Task: estimate the EAM (force field) result for Fe₆CoPt in #123.
Answer: bulk modulus B0 210 GPa

Task: estimate the PBE result for Ta3MoC4 in Pm-3m.
Answer: bulk modulus B0 327 GPa

Q: What does SevenNet-0 (machine-learned potential) give for FeAuNi₂ in #166?
A: The bulk modulus B0 is 136 GPa.

Q: What does PET-OMat-S (machine-learned potential) give for cubic perovskite YRh₃B?
A: The bulk modulus B0 is 180 GPa.

Q: What does r2SCAN give for Li₂In₂SeS₃ in #5?
A: The bulk modulus B0 is 39 GPa.

Task: estimate the PBEsol result for La₃InB in #221.
Answer: bulk modulus B0 50 GPa

Q: What does r2SCAN give for InAl3O6 in R-3 (on the lattice of GaAl3O6)?
A: The bulk modulus B0 is 269 GPa.

Task: estimate the PET-OMat-S+D3(BJ) (machine-learned potential) result for ordered MoSe₁.₇₅Te₀.₂₅ in #8.
Answer: bulk modulus B0 54 GPa

Q: What does LAK give for Au (gold)?
A: The bulk modulus B0 is 100 GPa.
As measured, it has a bulk modulus of 171 GPa (fcc, 298 K, from elastic constants).

Q: What does EAM (force field) give for CoNi₂Fe₃ in #156?
A: The bulk modulus B0 is 150 GPa.

Q: What does CHGNet 0.3.0 (machine-learned potential) give for WZrSi2O8 in Pm?
A: The bulk modulus B0 is 195 GPa.

Task: estimate the PBE result for SrMgO2 in R-3m (at 4 GPa).
Answer: bulk modulus B0 121 GPa

Q: What does optB88-vdW give for TiN (titanium(III) nitride)?
A: The bulk modulus B0 is 288 GPa.
Experimentally, TiN (Fm-3m) has a bulk modulus of 318 GPa (rock-salt).

Q: What does PET-OMat-S (machine-learned potential) give for CoPtSi₂ in #99?
A: The bulk modulus B0 is 191 GPa.

Q: What does PBEsol give for Sn3N4 in I-43d?
A: The bulk modulus B0 is 76 GPa.
Measurements on Sn3N4 (Fd-3m) find a bulk modulus of 158 GPa (powder, high-pressure X-ray diffraction in argon).

Task: estimate the PBE result for Sc₂GaN₃ in #164 (cell parameters taken from Sc₂AlN₃).
Answer: bulk modulus B0 236 GPa

Task: estimate the PBEsol result for galena (lead monosulfide) in #225.
Answer: bulk modulus B0 60 GPa
As measured, it has a bulk modulus of 52.9 GPa.

Q: What does MACE-MPA-0 (machine-learned potential) give for Fe₃Co₄Ni₂Si₃ in #164?
A: The bulk modulus B0 is 214 GPa.

Task: estimate the PBEsol result for BaSrNb₂O₆ in #225.
Answer: bulk modulus B0 188 GPa

Task: estimate the LDA result for GaAlAs2 in R3m (on the lattice of GaAlP2).
Answer: bulk modulus B0 113 GPa

Task: estimate the MACE-MPA-0 (machine-learned potential) result for Ga₆N₅As in #156.
Answer: bulk modulus B0 112 GPa

Q: What does PET-OMAD-S (machine-learned potential) give for InGaAsBi in Pmm2?
A: The bulk modulus B0 is 45 GPa.

Task: estimate the PBEsol result for Ti3Nb2N5 in R-3m.
Answer: bulk modulus B0 313 GPa

Q: What does r²SCAN+D3(BJ) give for cadmoselite (cadmium(II) selenide)?
A: The bulk modulus B0 is 54 GPa.
Measurements on it find a bulk modulus of 53 GPa (wurtzite).